First-principles data

1. In₃ScY₂N₆ (C2), +1.6% uniaxial strain along [001]: HSEsol calculated Eg^dir 2.248 eV
2. BiSb₃Se₂Te₄, two-dimensional structure, -0.5% uniaxial strain along a shortest lattice vector: HSE06@PBE calculated Eg^dir 1.334 eV
3. lithium zinc antimonide (P6₃mc), +2.4% uniaxial strain along [010], other dimensions held: HSE06@PBE calculated Eg^dir 0.845 eV
4. perovskite cadmium metastannate, +2.25% uniaxial strain along [010]: HSE06@PBE calculated Eg^dir 2.406 eV [expt.: unstrained CdSnO3 (Pnma): band gap 3.0 eV (powder)]
5. GaZnInO4 (R3m): PBE0 calculated Eg^dir 3.683 eV [expt.: GaZnInO4 (R-3m): band gap 3.5 eV (single crystal)]
6. orthorhombic distrontium silicide: HSE06@PBE calculated Eg^dir 0.861 eV
7. CdPO₃ (R3), +2.4% uniaxial strain along [0001]: mBJ calculated Eg^dir 3.073 eV
8. AlB₂N₃ (Cmc2₁), at 4 GPa: HSE06@PBE calculated Eg^dir 6.117 eV
9. AlInSb₂ (R3m): PBE calculated Eg^dir 0.195 eV
10. gallium phosphide (R3̄m), at 8 GPa: GW (G0W0 from PBE) calculated Eg^dir 1.896 eV [expt.: GaP (F-43m) at ambient pressure: smallest direct gap 2.74 eV]
11. Zr₂SrPbO₆ (P4/mmm): r2SCAN calculated Eg^dir 3.573 eV
12. ScGe2GaS5 (P3m1): r2SCAN (remark: doubtful: the gap is so narrow that the bands may be crossed or inverted) calculated Eg^dir 0.976 eV
13. MgCd₅S₅Se (P3m1): HSE06@PBE calculated Eg^dir 1.900 eV
14. YSeH (P6̄m2): PBE calculated Eg^dir 1.912 eV
15. InAgK₂Cl₆ (Fm3̄m): revPBE+D3 calculated Eg^dir 1.057 eV
16. CdPbBr₄ (P2/m): PBE0 calculated Eg^dir 4.597 eV
17. Si2GeO6 (C2), +1.5% biaxial strain in the (001) plane: revPBE+D3(BJ) calculated Eg^dir 4.750 eV
18. Na6BiSbO8 (P2), -1.5% biaxial strain in the (100) plane: PBEsol calculated Eg^dir 1.372 eV
19. SnZrPb₂O₆ (R3m), +1.6% biaxial strain in the (0001) plane, other dimensions held: LDA calculated Eg^dir 2.938 eV
20. GaB5N3Sb3 (C2): HSE06@PBE calculated Eg^dir 1.351 eV
21. AgAlO2 (R3m): GW (G0W0 from PBE) calculated Eg^dir 2.770 eV
22. Ba2ZrTiO6 (Pmm2): PBE calculated Eg^dir 2.730 eV
23. GaSe, sheet: PBE0@PBE calculated Eg^dir 3.376 eV
24. 1T-hafnium diselenide: GW (G0W0 from PBE) calculated Eg^dir 2.116 eV [expt.: smallest direct gap 2.02 eV (1T, reflectivity)]